Computed values

Calculations on tetragonal O6SnSr2Ti in P4/m, no. 83 (biaxially strained by -1.5% in the (110) plane) with PET-OMat-S (machine-learned potential) yield a cell volume per atom of 12.8 Å3/atom. Calculations on orthorhombic Fe7NiPt8 in Cmmm, no. 65 with PET-OMat-S (machine-learned potential) yield a cell volume per atom of 13.0 Å3/atom. Calculations on hexagonal ordered Ta0.5Nb0.5C in P-6, no. 174 with DFT (PBE) yield a cell volume per atom of 12.2 Å3/atom. Measurements on I (Cmce) at ambient pressure find a volume of 41.15 Å³/atom (100 K, diffraction). Calculations on orthorhombic I in Fmmm, no. 69 (P = 2 GPa) with DFT (LDA) yield a cell volume per atom of 34.4 Å3/atom.